With PBEsol, we obtain for Al2 Ba1 La1 Si2 [P6mm, no. 183] (m/n superlattice, m = 1, n = 1) a mean atomic volume of 25 Å³/atom.
With BLYP, we obtain for Co1 Mn1 Ni1 Pt1 [Pmmm, no. 47] a mean atomic volume of 13 Å³/atom.
With revTPSS, we obtain for C1 N1 Ta1 V1 [Pmm2, no. 25] (m/n superlattice, m = 2, n = 2) (remark: doubtful: it includes the strain energy of another functional's geometry) a ΔEf of -0.7 eV atom⁻¹.
With r²SCAN, we obtain for Ge1 O8 Si1 Zr2 [I-4, no. 82] a crystallographic density Dx of 5.583 g/cm^3, an average nearest-neighbor distance ⟨dNN⟩ of 1.785 Å, a unit-cell parameter a of 4.812 Å, a unit cell dimension c of 10.56 Å and an average distance from Zr to its 8 nearest neighbors of 2.212 Å.
With PBE, we obtain for Ge1 Ir1 Ni2 Pt1 Si3 [Pm, no. 6] (m/n superlattice, m = 1, n = 1) a density of electronic states g(E) within roughly 0.4 eV on either side of the Fermi level of 0.264 states/eV per atom.
With PBE+D3, we obtain for a 2D sheet of Ga1 In1 Se2 (bilayer, one layer rotated by 180°, Se at the hollow site) a bilayer E_bind per unit area of 0.273 J m⁻².
With PBE, we obtain for As3 Ga2 In2 P1 [R3m, no. 160] a unit-cell parameter a of 4.177 Å, a unit cell dimension c of 41.13 Å, a crystallographic density Dx of 5.008 g/cm^3, an average nearest-neighbor distance ⟨dNN⟩ of 2.521 Å and an average distance from Ga to its 4 nearest neighbors of 2.513 Å.
With HSE03, we obtain for a 2D sheet of S1 Sb2 Se1 Te1 (remark: doubtful) an electron affinity χ of 4.9 eV.
With PBE+D3(BJ), we obtain for Ga1 Se1 Te1 Tl1 [R3m, no. 160] a density of electronic states g(E) within roughly 0.4 eV on either side of the Fermi level of 0.153 states/eV per atom.
Calculations on Cu6 Ga1 Sn1 [P-6m2, no. 187] (m/n superlattice, m = 1, n = 1) with WC yield a computed Eg of 0.0 eV.
With PBEsol, we obtain for Ce1 Cu1 Sn1 [P63/mmc, no. 194] a mean atomic volume of 22 Å³/atom. In the lab, it shows a volume of 23.84 Å³/atom (diffraction).
With PW91, we obtain for Hf2 O1 S1 [P-6m2, no. 187] a computed Eg of 0.0 eV.
With MACE-MPA-0 (machine-learned potential), we obtain for Cd1 Te2 Zn1 [P3m1, no. 156] (m/n superlattice, m = 1, n = 1) a mean atomic volume of 33 Å³/atom.
With LDA, we obtain for a 2D sheet of gallium selenide (bilayer, one layer rotated by 180°, Se directly above Se) an electron affinity χ of 4.0 eV.
Calculations on Ca2 Mg1 Si2 Sr1 [Pmc21, no. 26] (m/n superlattice, m = 1, n = 1) with LDA (remark: doubtful: the gap is so narrow that the bands may be inverted) yield an effective mass of electrons of 0.67 m_0.
Calculations on Cu1 Ga1 S1 Se1 [I212121, no. 24] (m/n superlattice, m = 1, n = 1) with r²SCAN yield a hole conductivity effective mass (directional harmonic mean) of 0.295 m_0.